First-principles data

LDA predicts that perovskite NaSbO3(1 0 0) (11.0 Å slab) has an ionization potential (IP) of 6.21 eV.

r²SCAN predicts that InSb(1 1 0) (13.8 Å slab) has an ionization potential (IP) of 4.74 eV. Experiment gives the (110) surface of InSb (F-43m) an ionisation energy of 4.77 eV (single crystal, (110) face, photoelectric threshold).

r²SCAN gives 4H-Ge(10-10) (hydrogen-terminated film, 6.9 Å thick) an ionization potential (IP) of 4.63 eV.

vdW-DF2 predicts that the (0 0 1) surface plane of guanajuatite (Bi2Se3) (22.9 Å slab) has an ionization potential (IP) of 5.57 eV.

PBEsol+D3(BJ) predicts that In3GaN4(0 1 0) in Cm (5.2 Å slab) has an ionization potential (IP) of 5.15 eV.

PBEsol0 predicts that the (0 0 1) surface plane of stishovite (SiO2) in P4_2/mnm (8.0 Å slab) has an ionization potential (IP) of 8.40 eV. Experimentally, SiO2 (amorphous) has an ionisation energy of 9.4 eV.

PBE+D3(BJ) predicts that wurtzite MgSe(11-20) in P6_3mc (6.3 Å slab) has an ionization potential (IP) of 6.01 eV.

GGA-PBEsol gives Ca2SnO4(0 1 0) in Pbam (14.5 Å slab) an ionization potential (IP) of 5.11 eV.

GGA-PBE gives In2AlSb2As(1 0 0) in Imm2 (4.4 Å slab) an ionization potential (IP) of 4.92 eV.

LDA gives a (110)-oriented slab of BP (~8 Å thick, outermost P replaced by As) an ionization potential (IP) of 5.42 eV.

r2SCAN+rVV10 predicts that an isolated sheet of 1T-HfSe2 (1 monolayer) has an ionization potential (IP) of 5.82 eV.

GGA-PBE gives a neutral selenium-on-gallium antisite (SeGa) (next to 1 Ga, 1 S and 2 Se) in a sheet of Ga2SeS (simulation box of 36 atoms) (remark: doubtful) an ionization potential (IP) of 5.58 eV.

r²SCAN gives an isolated sheet of Ga8Te3SeS4 (remark: doubtful) an ionization potential (IP) of 5.26 eV.

r2SCAN0 gives zinc-blende AlP(1 1 0) (7.7 Å slab) an ionization potential (IP) of 6.85 eV.

HSE06@PBE gives InAlN2(0 1 0) in Pmc2_1 (5.8 Å slab) an ionization potential (IP) of 6.06 eV.

GGA-PBEsol gives a (10-10)-oriented slab of ZnTe (thickness t ≈ 11 Å) an ionization potential (IP) of 5.15 eV.

HSEsol predicts that a sheet of WS2 (under +1.2% of biaxial strain in its plane) has an ionization potential (IP) of 6.23 eV.

HSE06@PBE gives Ge3SSeTe(0 1 0) in Cm (5.9 Å slab) an ionization potential (IP) of 4.95 eV.

HSE06@PBE predicts that a neutral Mo-on-Se antisite in a sheet of MoSe2 (under -1% of biaxial strain in its plane, 36-atom cell) (remark: doubtful) has an ionization potential (IP) of 5.12 eV.

LDA predicts that an isolated sheet of GaS has an ionization potential (IP) of 5.95 eV.

PBE+D3 gives a (110) film of ZnSnSb2 (about 9 Å thick, with As for the outermost Sb) an ionization potential (IP) of 4.72 eV.

GGA-PBEsol gives Ga5P2As3(0 1 0) in Cm (7.9 Å slab) an ionization potential (IP) of 5.11 eV.

rev-vdW-DF2 gives an isolated sheet of α-SnO in P4/nmm (1 monolayer) an ionization potential (IP) of 5.61 eV. As measured, SnO (P4/nmm) has an ionisation energy of 4.65 eV (film, p-type, measured in air, photoelectron spectroscopy in air).

HSE06@PBE predicts that Al2GaPAs2(1 0 0) in Imm2 (7.9 Å slab) has an ionization potential (IP) of 5.74 eV.

PBEsol+D3(BJ) predicts that the (110) surface of zinc-blende ZnSe in F-43m (14.2 Å film) has an ionization potential (IP) of 5.71 eV. In the lab, it shows an ionisation energy of 6.82 eV ((110) face).

GGA-PBE predicts that PbFCl-type SrFCl(1 0 0) (10.4 Å slab) has an ionization potential (IP) of 6.59 eV.

TPSS predicts that CsNiCl3-type CsCdBr3(10-10) (6.8 Å slab) has an ionization potential (IP) of 5.89 eV.

GGA-PBEsol gives In2GaSb3(11-20) in P3m1 (9.0 Å slab) an ionization potential (IP) of 4.60 eV.

HSE06 gives the (11-20) surface of Mg4S2SeTe in P3m1 (10.5 Å film) an ionization potential (IP) of 6.13 eV.

PBE+D3(BJ) predicts that an isolated sheet of Ti2CO2 in I-4m2 (3L) has an ionization potential (IP) of 6.71 eV.

GGA-PBEsol predicts that GeHfO4(0 1 0) in P2_1/m (3.9 Å slab) has an ionization potential (IP) of 7.66 eV.

GGA-PBEsol predicts that In2NAs(11-20) in P3m1 (7.7 Å slab) has an ionization potential (IP) of 4.95 eV.